Crystal, Space group, System, Theory, Theoretical band gap [eV], expt.
zinc blende SnSi, -, -, DFT-r2SCAN, 0.70, -
orthorhombic In3P2Sb, "Imm2, no. 44", "(010) facet, 12.9 Å film", DFT-PBEsol, 0.45, -
monoclinic ZrTiSeS5, "Pm, no. 6", "two-dimensional (2D) nanosheet, 1 layer", DFT-HSE06, 1.48, -
monoclinic BaSrIn2O5, "Cm, no. 8", -, HSE06@PBE, 2.15, -
HfGeO4, I41/a, "(001) surface, 10.4 Å film", DFT (LDA), 3.69, -
Sr4As2O, -, "(100) film, about 7 Å thick (on the ordered crystal's own axes), with Ba for the outermost Sr", DFT-r2SCAN, 0.00, -
orthorhombic WMoSi4, "Cmmm, no. 65", "(010) facet, 11.8 Å film", DFT-PBE, 0.00, -
monoclinic LuTaO4, "Pc, no. 7", "(010) facet, 10.1 Å film", DFT-r2SCAN, 4.17, -
rock salt SrTe, -, "(110) facet, 4.7 Å film", HSEsol, 3.01, bulk SrTe (Fm-3m): smallest direct gap = 3.6 eV (optical spectroscopy)
diamond cubic Si, Fd-3m, "(110) surface, 5.8 Å film, hydrogen-capped", DFT-HSE06, 2.20, bulk Si (Fd-3m): band gap = 1.1 eV (bulk)
rhombohedral ZnAl, "R-3m, no. 166", "(11-20) facet, 8.6 Å film", DFT-PBE, 0.00, -
fergusonite YNbO4, "C2/c, no. 15", "(010) facet, 16.4 Å film", HSE06@PBE, 5.43, "bulk YNbO4 (monoclinic fergusonite, C2/c): band gap = 4.55 eV (powder, UV-vis diffuse reflectance)"
monoclinic W2SSe3, "C2/m, no. 12", -, HSE06@PBE, 1.36, -
monoclinic AgAl3, "C2/m, no. 12", "(100) facet, 9.6 Å film", PBE+D3(BJ), 0.00, -
tetragonal Ga2PAs, "P-4m2, no. 115", -, HSE06@PBE, 1.95, "GaP0.5As0.5 (alloy, F-43m): band gap = 2.05 eV"
dhcp Al, -, "(10-10) facet, 12.4 Å film", DFT (LDA), 0.00, "bulk Al (phase not stated): band gap = 0 eV (a metal, no gap)"
zinc blende AlN, -, "(110) facet, 18.6 Å film", DFT-PBEsol, 2.74, "bulk AlN (zinc blende, F-43m): band gap = 5.34 eV (indirect)"
YSc2N3, I4/mmm, "(110) surface, 6.9 Å film", DFT-HSE06, 1.11, -
3C-SiC, -, "(110) facet, 7.7 Å film, hydrogen-capped", HSE06@PBE, 3.04, "bulk SiC (3C, F-43m): band gap = 2.36 eV (298 K)"
monoclinic AlBN2, "Cm, no. 8", "(010) facet, 5.3 Å film", GLLB-SC, 4.46, -
TiSiCO6, P2, -, DFT-PBEsol, 3.75, -
cubic Mo, "Im-3m, no. 229", "(110) facet, 13.2 Å film", DFT-PBE, 0.00, "bulk Mo (Im-3m): band gap = 0 eV (a metal, no gap)"
MgSb2O6, C2/m, -, DFT-PBE, 0.67, "MgSb2O6 (P42/mnm): optical gap = 4.3 eV (powder, optical)"
monoclinic HfSnGe2Si4O16, "C2, no. 5", -, DFT-HSE06, 5.56, -